DFT results

We ran r²SCAN on Ba2AlNbO6 (Fm-3m) and found that its density is 6.42 g/cm³, its energy above competing phases is 10 meV/atom and its cohesive energy is 6.34 eV/atom.
We ran r2SCAN+rVV10 on Li3LuF6 (No. 149) and found that its density is 4.88 g/cm³ and its cohesive energy is 5.10 eV/atom.
We ran r²SCAN on CaTh2N2H4 (No. 44) and found that its density is 6.80 g/cm³ and its cohesive energy is 4.79 eV/atom.
When BaZnIn3 (No. 107) is calculated with PBEsol, the density is 6.86 g/cm³ and the states at Fermi level is 0.41 per eV per atom.
We ran r2SCAN+rVV10 on BaPdPb (P213) and found that its density is 7.93 g/cm³, its energy above competing phases is 55 meV/atom, its cohesive energy is 3.91 eV/atom and its states at Fermi level is 0.23 per eV per atom.
We ran r²SCAN on SrBiO2Br (No. 63) and found that its density is 6.38 g/cm³, its energy above competing phases is -75 meV/atom and its cohesive energy is 4.36 eV/atom.
When W2O5Cl2 (Cmm2) is calculated with r2SCAN+D4, the density is 5.14 g/cm³ and the energy above competing phases is 22 meV/atom.
We ran r²SCAN on Sr2FeRuO4 (I4/mmm) and found that its density is 5.87 g/cm³, its energy above competing phases is 200 meV/atom and its cohesive energy is 5.29 eV/atom.
Experimentally, H2O (ice Ih, P63/mmc) has a density of 0.92 g/cm³ (273 K). We ran r2SCAN+D4 on proton-ordered ice Ic (H2O) and found that its density is 1.00 g/cm³ and its energy above competing phases is -347 meV/atom.
When CaMg4Pd (No. 63) is calculated with r²SCAN, the density is 2.97 g/cm³, the energy above competing phases is 9 meV/atom, the cohesive energy is 2.50 eV/atom and the states at Fermi level is 0.39 per eV per atom.
When RbBiMo2O8 (No. 15) is calculated with r2SCAN+rVV10, the density is 5.05 g/cm³, the energy above competing phases is 25 meV/atom and the cohesive energy is 5.25 eV/atom.
When HgIn2NbF6 (No. 147) is calculated with r2SCAN+rVV10, the density is 6.09 g/cm³, the cohesive energy is 4.18 eV/atom and the states at Fermi level is 0.191 per eV per atom.
When NaAlF4 (No. 36) is calculated with r2SCAN+rVV10, the density is 3.01 g/cm³ and the cohesive energy is 5.05 eV/atom.
We ran r2SCAN+rVV10 on HfTe3 (P21/m) and found that its density is 8.00 g/cm³, its energy above competing phases is 13 meV/atom, its cohesive energy is 4.28 eV/atom and its states at Fermi level is 0.30 per eV per atom.
When Ra5Ba (Cmmm) is calculated with r²SCAN, the density is 4.93 g/cm³, the energy above competing phases is 3 meV/atom, the cohesive energy is 1.56 eV/atom and the states at Fermi level is 1.08 per eV per atom.
We ran r2SCAN+rVV10 on NaSnSe2 (No. 166) and found that its density is 5.06 g/cm³, its energy above competing phases is 39 meV/atom, its cohesive energy is 3.29 eV/atom and its states at Fermi level is 0.49 per eV per atom.
We ran r²SCAN on KLaZn2O4 (No. 164) and found that its density is 5.09 g/cm³ and its cohesive energy is 4.49 eV/atom.
In the lab, CoSb (P63/mmc) shows a density of 8.8 g/cm³ (hexagonal, 298 K). We ran r²SCAN on NiAs-type CoSb (P63/mmc) and found that its density is 9.08 g/cm³ and its states at Fermi level is 0.60 per eV per atom.
We ran r²SCAN on Li2Ge2O5 (No. 31) and found that its density is 4.26 g/cm³ and its cohesive energy is 4.78 eV/atom.
When TiSe2 (hexagonal, P-3m1) is measured, the density is 5.26 g/cm³. We ran r2SCAN+D4 on TiSe2 (R-3m) and found that its density is 4.95 g/cm³ and its states at Fermi level is 0.176 per eV per atom.
In experiments on GaO(OH) (phase not stated), the density is 5.23 g/cm³ (orthorhombic). We ran r²SCAN on beta-GaO(OH) and found that its density is 5.41 g/cm³, its energy above competing phases is 14 meV/atom and its cohesive energy is 4.42 eV/atom.
When Cs2TeO3 (P321) is calculated with r2SCAN+rVV10, the density is 4.76 g/cm³, the energy above competing phases is -113 meV/atom and the cohesive energy is 3.77 eV/atom.
In experiments on Y2O3 (Ia-3), the cohesive energy is 7.21 eV per atom (with the zero-point motion left in, extrapolated to 0 K, from enthalpies of formation and atomisation). In experiments on Y2O3 (cubic, Ia-3), the density is 5.03 g/cm³ (theoretical density). When Y2O3 (No. 167) is calculated with r²SCAN, the density is 5.15 g/cm³, the energy above competing phases is 50 meV/atom and the cohesive energy is 7.17 eV/atom.
We ran r²SCAN on BaMg3In2 (P6/mmm) and found that its density is 4.24 g/cm³, its cohesive energy is 2.27 eV/atom and its states at Fermi level is 0.448 per eV per atom.